Si11Ge (C2) by PET-OMAD-S (machine-learned potential) => bulk modulus 73 GPa
Cu2Sn2As2PSb (P1) by PET-OMat-S (machine-learned potential) => bulk modulus 58 GPa
Sr3AsSb (Pmmn) by DFT (r2SCAN) => bulk modulus 35 GPa
LiOH (Ama2) by DFT-PBEsol => bulk modulus 51 GPa; vs lab value: LiOH (P4/nmm): bulk modulus = 11.4 GPa (neutron powder diffraction)
La4Te2SeS5 (P1) by PET-OMAD-S (machine-learned potential) => bulk modulus 49 GPa
trigonal Rb2GeF6 by DFT-PBEsol => bulk modulus 27 GPa
Ag2SbS3 (Imm2) by DFT-PBEsol => bulk modulus 47 GPa
CaCu2Al (P6_3/mmc) by PET-OMAD-S (machine-learned potential) => bulk modulus 53 GPa
V4Co5Pd (Cm) by PET-OMat-S (machine-learned potential) => bulk modulus 196 GPa
CdHgSnSiP4 (Ama2) by PET-MAD-S 1.6 (machine-learned potential) => bulk modulus 67 GPa
Ru2NiCuAl4 (I4mm) by SevenNet-0 (machine-learned potential) => bulk modulus 158 GPa
Pd4Cu5 (Immm) by DFT-PBEsol => bulk modulus 184 GPa
Pb2Sb2O4ICl (Amm2) by DFT-PBEsol => bulk modulus 45 GPa
Y2Co2Ga (Cmmm) by MACE-MPA-0 (machine-learned potential) => bulk modulus 83 GPa
B1 MgSe by vdW-DF-cx => bulk modulus 61 GPa; vs lab value: bulk modulus = 62.8 GPa (powder, energy-dispersive X-ray diffraction under pressure)
HgZnSeTe (Pmn21) by DFT (LDA) => bulk modulus 55 GPa
NbRu5 (Cmmm) by PET-OMat-S (machine-learned potential) => bulk modulus 257 GPa
Zn3AlGa4 (R-3m) by hybrid DFT (HSE06) => bulk modulus 62 GPa
YScRhPd (Imm2) by DFT-PBEsol => bulk modulus 122 GPa
HfZr4C5 (I4/mmm) by PET-OMat-S (machine-learned potential) => bulk modulus 222 GPa
TlIn2N3O6 (C2) by MACE-MPA-0 (machine-learned potential) (remark: doubtful: it relaxed to a cell whose proportions differ from the given one's by over 8%) => bulk modulus 8 GPa
CoNiCu2 (P3m1) by EAM (force field) => bulk modulus 142 GPa
K2AgAuS2 (Amm2) by DFT (r2SCAN) => bulk modulus 31 GPa
Ru4CuAl5 (P4/mmm) by PET-OMAD-S (machine-learned potential) => bulk modulus 183 GPa
NbVAu10 (C2/m) by DFT-PBEsol (remark: not the ground state) => bulk modulus 172 GPa
WRhPtNi (I-4m2) by MACE-MPA-0 (machine-learned potential) => bulk modulus 292 GPa
LaCoBN (P4/nmm) by MACE-MPA-0 (machine-learned potential) => bulk modulus 144 GPa
Ca4Ag2AuBi (R-3m) by hybrid DFT (HSE06) => bulk modulus 38 GPa
Sc2AsO (R-3m) by DFT-PBEsol => bulk modulus 123 GPa
Hf5MoRu4 (P4/mmm) by DFT-PBEsol => bulk modulus 204 GPa
Ti2Ta2Pt4Al3Cu5 (Fmm2) by PET-OMat-S (machine-learned potential) => bulk modulus 160 GPa
HfTiZr4Ga4 (P4/m) by DFT (r2SCAN) => bulk modulus 121 GPa